Simulation summary

alpha-HgI₂, freestanding sheet, number of layers: 3 by HSE06 => theoretical smallest direct gap 2.223 eV [expt.: bulk HgI2 (P42/nmc): band gap = 2.13 eV (300 K)]
RuIrNiSi₆ (100) surface (space group No. 44), film 3.9 angstroms in thickness by PBEsol => mean distance to the nearest neighbour 2.333 Å, distance between the film's outermost nuclei 2.084 Å, shortest distance between two atoms 2.317 Å
Hg₂ZnTe₃, (010) thin film, around 13 Å thick, {110} surface in the parent cubic setting, substitutional Se on the outermost Te sites by PBEsol => theoretical band gap 0.50 eV
SnSi₄C₅ (space group No. 156) by PET-OMat-S (machine-learned potential) => shear modulus (Hill average) 154.3 GPa, Young's modulus (Hill average) 359.4 GPa, elastic constant C11 391.5 GPa, elastic constant C12 81.12 GPa, elastic constant C13 46.17 GPa, elastic constant C33 478.9 GPa
GeSb₂Se₄ (space group No. 160), freestanding sheet, number of layers: 2 by rev-vdW-DF2 => cleavage energy 0.39 J/m2
ScAl3N4 (space group P-43m) by PBEsol => mean electronic relative permittivity 5.379
GeBiSb₃Te₇ (space group No. 156), neutral v(Te) defect (site 5 of 7), 36-atom supercell, elemental reference states by PBE (remark: doubtful: it includes the strain energy of another functional's geometry) => formation energy 1.54 eV
Ta₂AsP (112̄0) surface (space group No. 187), film 5.0 angstroms in thickness by PBEsol => density of states within about 0.2 eV of the Fermi level 0.562 states/eV per atom
GaAl₂As₂P (010) surface (space group No. 8), film 10.0 angstroms in thickness by MS2 (remark: doubtful: it includes the strain energy of another functional's geometry) => surface energy 0.88 J/m2
PbBr₂ (space group No. 64), freestanding sheet, number of layers: 3 by HSE06@PBE => theoretical smallest direct gap 3.503 eV [expt.: bulk PbBr2 (Pnma): band gap = 4.1 eV (8 K, two-photon excitation spectroscopy)]
rhombohedral Al₄C₃ (101̄1) surface, film 14.4 angstroms in thickness by PBEsol => ionization potential 4.23 eV
BiSb₃S₆ (space group No. 8) by r2SCAN+D3(BJ) => electron effective mass 0.31 m_e
zinc blende InSb by PBE => lattice constant a 6.637 Å, density 5.374 g/cm³, mean distance to the nearest neighbour 2.874 Å, mean distance from In to its 4 nearest neighbours 2.874 Å [expt.: a = 6.48 Å (cubic), density = 5.789 g/cm³ (single crystal, 293 K)]
monoclinic NaOH (010) surface, film 6.7 angstroms in thickness by PBE+D3(BJ) => theoretical smallest direct gap 2.789 eV
β-TaNO (space group P21/c), (001) surface, 5.2 Å film by vdW-DF-C09 (remark: doubtful: it includes the strain energy of another functional's geometry) => surface energy 2.01 J/m2
Ni (001) surface (space group No. 225), film 5.2 angstroms in thickness by LDA => work function 5.08 eV [expt.: work function = 5.22 eV ((001) face)]
Mg₅ZnSi₂O₁₀ (space group No. 12) by rigid-ion Morse (force field) => elastic Debye temperature 684.5 K
Mo₂CuNiAl₈ (space group No. 123), neutral Cu(Mo) defect (next to 8 Al and 2 Cu), 24-site supercell by PBEsol => density of states within about 0.4 eV of the Fermi level 0.352 states/eV per atom
NaLiTaNbO6 (space group R3) by LDA (remark: doubtful: it includes the strain energy of another functional's geometry) => energy of mixing from Li2TaNbO6 and Na2TaNbO6 in the R3 structure 18.24 meV/atom
Fe₃Al, (110) thin film, film thickness ~8 Å by PBE => work function 4.72 eV
pyrite-type PtBi₂ (001) surface (space group No. 205), film 6.8 angstroms in thickness by PBE (remark: doubtful) => density of states within about 0.2 eV of the Fermi level 0.345 states/eV per atom
Rh, (311) film, about 11 Å thick, with Ru for the outermost Rh by RPBE => work function 4.29 eV
RhCo (101̄0) surface (space group No. 194), film 4.5 angstroms in thickness by PBEsol => magnetic moment 1.25 μB/atom
Cd₂MgZnS₂Se₂ (space group No. 42) by HSE06@PBE => theoretical band gap 2.11 eV
Hf₃ZrO₈ (space group No. 111) by SevenNet-l3i5 (machine-learned potential) => volume 11.4 Å³/atom
hexagonal Ge₂Bi₂Te₅, neutral Geᵢ defect, 36-atom supercell, elemental reference states by r2SCAN+rVV10 => formation energy 2.11 eV
Sn4Si3GeO16 (space group Imm2), neutral Sn vacancy (site 3 of 4), 24-atom cell, from the pure elements by PBE => formation energy 10.20 eV
AuCuSnBi (112̄0) surface (space group No. 156), film 6.7 angstroms in thickness by PBE => work function 4.44 eV
Ga₃Al₅Sb₇As (space group No. 1) by PET-OMat-S+D3(BJ) (machine-learned potential) => longitudinal speed of sound in a polycrystal 4.483 km/s, transverse speed of sound in a polycrystal 2.520 km/s, elastic Debye temperature 274.2 K
Sn₂SeTe (112̄0) surface (space group No. 166), film 6.5 angstroms in thickness by revPBE => work function 4.24 eV
Bi₂Te₃ (space group No. 166), freestanding sheet, number of layers: 2 by PET-MAD-S 1.6+D3(BJ) (machine-learned potential) => cleavage energy 0.33 J/m2
PtNiGe2 (space group P21/c), (010) surface, 11.9 Å film by r²SCAN => theoretical band gap 0.00 eV